| Crystal | Symmetry | experiment | Functional | Result |
|---|---|---|---|---|
| triclinic LiCrBO<sub>3</sub> | P-1 | - | r2SCAN+U | ⟨V<sub>Bader</sub>⟩(Li) 3.0 Å³; ⟨V<sub>Bader</sub>⟩(Cr) 11.1 Å³; ⟨V<sub>Bader</sub>⟩(B) 1.4 Å³; ⟨V<sub>Bader</sub>⟩(O) 14.4 Å³ |
| monoclinic Rb<sub>3</sub>K<sub>2</sub>TlCl<sub>6</sub> | C2/m | - | r2SCAN+rVV10 | effective hole mass along the crystallographic c axis 4.1 m₀; m*<sub>h</sub>,b 4.2 m₀ |
| CeNbO4 | C2/c | - | r2SCAN+U | 11 component of the elastic stiffness tensor in Voigt notation 188 GPa; 12 component of the elastic stiffness tensor in Voigt notation 53.5 GPa; 13 component of the elastic stiffness tensor in Voigt notation 115 GPa; 22 component of the elastic stiffness tensor in Voigt notation 177 GPa; 23 component of the elastic stiffness tensor in Voigt notation 92.2 GPa; 33 component of the elastic stiffness tensor in Voigt notation 249 GPa |
| cubic ZrFe<sub>4</sub>Sn | F-43m | - | r2SCAN | Fermi-level DOS including spin-orbit effects 1.00 per eV per atom |
| monoclinic BaIr<sub>2</sub>P<sub>2</sub> | C2/c | - | r2SCAN | ε″ (interband, 3 eV) 11; ε″ (interband, 5 eV) 7.2 |
| triclinic ordered TcSe0.5S1.5 | No. 2 | - | HSE06 | calculated band gap 1.3 eV |
| rhombohedral YCu<sub>8</sub>Ag<sub>3</sub> | R3m | - | r2SCAN | ε″ (interband, 3 eV) 10; ε″ (interband, 5 eV) 4.8 |
| monoclinic C<sub>14</sub>H<sub>19</sub>NO<sub>3</sub> | P2<sub>1</sub> | - | r2SCAN+rVV10 | electron density-of-states effective mass 18 m₀; electron effective density of states (Nc) at 300 K 1.8e+21 cm^-3; energy distance from the lowest conduction band to the next 0.00 eV; m<sub>h</sub> 19 m₀; valence-band density-of-states effective mass 12 m₀; effective DOS N<sub>v</sub> (T = 300 K) 1e+21 cm^-3 |
| monoclinic C<sub>12</sub>H<sub>11</sub>NO<sub>3</sub>S<sub>2</sub> | P2<sub>1</sub> | - | r2SCAN+rVV10 shifted to the HSE06 gap | direct-transition absorption onset at α = 1 × 10⁴ cm⁻¹ 3.98 eV; calculated absorption onset relative to the band gap 0.00 eV; direct-transition absorption onset at α = 10 × 10⁴ cm⁻¹ 3.98 eV; direct optical absorption coefficient α at λ = 589 nm 0.00 per μm; limiting efficiency of a 0.5-micrometre-thick solar cell based on the direct absorption spectrum 0.0 % |
| triclinic C<sub>22</sub>H<sub>26</sub>O<sub>4</sub> | P-1 | - | r2SCAN+rVV10 | calculated band gap 2.8 eV |
| orthorhombic TiTaCo | Fmmm | - | r2SCAN | abs(m<sub>spin</sub>) on Ti (SOC) 0.24 μ_B; net μ<sub>spin</sub> (SOC) 0.19 μB per formula unit |
| orthorhombic Co<sub>3</sub>Zn<sub>10</sub> | Fmm2 | - | r2SCAN | ⟨V<sub>Bader</sub>⟩(Co) 12.1 Å³; ⟨V<sub>Bader</sub>⟩(Zn) 13.5 Å³ |
| tetragonal C<sub>12</sub>H<sub>12</sub>BBrCdN<sub>8</sub> | P4/n | - | r2SCAN+rVV10 | electron density-of-states effective mass 2.5 m₀; electron effective density of states (Nc) at 300 K 9.7e+19 cm^-3; energy distance from the lowest conduction band to the next 0.03 eV; m<sub>h</sub> 7.1 m₀; valence-band density-of-states effective mass 11 m₀; effective DOS N<sub>v</sub> (T = 300 K) 9.5e+20 cm^-3 |
| tetragonal W<sub>2</sub>CoPt | I4/mmm | - | r2SCAN | total magnetic moment per atom 0.0 μB per atom |
| LiRhCl4 | P2/m | - | r2SCAN+rVV10 | atomic volume 20 Å³/atom |
| orthorhombic LaFeGa<sub>2</sub> | Cmcm | - | r2SCAN | formation energy from the elements -0.4 eV per atom |
| orthorhombic Sr<sub>5</sub>Sn<sub>2</sub>As<sub>6</sub> | Pbam | - | r2SCAN+rVV10 | effective electron mass in the c direction 0.13 m₀; electron effective mass along b 0.22 m₀; m<sub>e</sub>*[100] 0.24 m₀ |
| Ag5Zn | Cm | - | r2SCAN | formation energy from the elements 0.0 eV per atom |
| CrMoO4Cl | C2/m | - | r2SCAN+U | ⟨μ<sub>spin</sub>(Cr)⟩ including induced moments 3 μ_B |
| orthorhombic La<sub>3</sub>IrAs | Cmcm | - | r2SCAN+rVV10 | maximum ρλ over the transport axes 37.7 ×10⁻¹⁶ Ω m²; current spin polarisation P -10 % |
| tetragonal Ca<sub>2</sub>Ni<sub>4</sub>SnSb<sub>3</sub> | P-4m2 | - | r2SCAN | color coordinate L* 70; a* (CIELAB colour) 5; CIE 1976 b* coordinate 9; C* (CIELAB color) 11 |
| triclinic C<sub>16</sub>H<sub>16</sub>O<sub>14</sub>U | P-1 | - | r2SCAN+rVV10 | number of electrons in occupied 6d states per U atom 1.7; normalized first moment of the occupied U 6d projected density of states about the VBM -4.24 eV; number of electrons in occupied 5f states per U atom 2.5; normalized first moment of the occupied U 5f projected density of states about the VBM -2.50 eV; number of electrons in occupied 1s states per H atom 0.5; normalized first moment of the occupied H 1s projected density of states about the VBM -6.57 eV |
| trigonal NaCaVCl<sub>6</sub> | P-31c | - | r2SCAN+U+rVV10 | local magnetic moment on V 1.76 μ_B |
| CaNiZnSi2 | I-4m2 | - | r2SCAN | mean Bader charge on calcium atoms 1.37 e; mean Bader charge on nickel atoms -0.41 e; mean Bader charge on zinc atoms 0.03 e; mean Bader charge on silicon atoms -0.49 e |
| Ra2Al2O5 | Ima2 | - | r2SCAN | energy separation between the two highest valence bands 0.00 eV |
| trigonal dysprosium oxysulfide | P-3m1 | formation enthalpy -1762 kJ/mol (powder, average of compiled experimental values) | r2SCAN | formation energy from the elements -3.6 eV per atom |
| tetragonal strontium selenate | I4<sub>1</sub>/a | - | r2SCAN | 16 component of the elastic stiffness tensor in Voigt notation -18.4 GPa |
| orthorhombic Bi<sub>2</sub>FeIrO<sub>8</sub> | Cmmm | - | r2SCAN+U | local magnetic moment on Fe 3.93 μ_B; local magnetic moment on Ir -0.53 μ_B |
| tetragonal Hf<sub>2</sub>IrB<sub>2</sub> | P4/mbm | - | r2SCAN | ε″ (interband, 0.5 eV) 23; ε″ (interband, 0.75 eV) 17; ε″ (interband, 1 eV) 20; ε″ (interband, 1.25 eV) 22; ε″ (interband, 1.5 eV) 17; ε″ (interband, 2 eV) 16 |
| tetragonal CaIn<sub>2</sub>Bi<sub>5</sub> | I4/mmm | - | r2SCAN+rVV10 | calculated band gap 0.0 eV |
| orthorhombic ZrSbSe | Immm | - | r2SCAN | Sb quadrupolar coupling magnitude 328 MHz; highest-frequency Sb NQR line 93.3 MHz; electric field gradient V<sub>zz</sub> at Se -4.01 ×10²¹ V/m²; Se-site field-gradient asymmetry parameter 0.61 |
| trigonal Mg<sub>2</sub>MnF<sub>6</sub> | P-31m | - | r2SCAN+U | total magnetic moment per atom 0.0 μB per atom |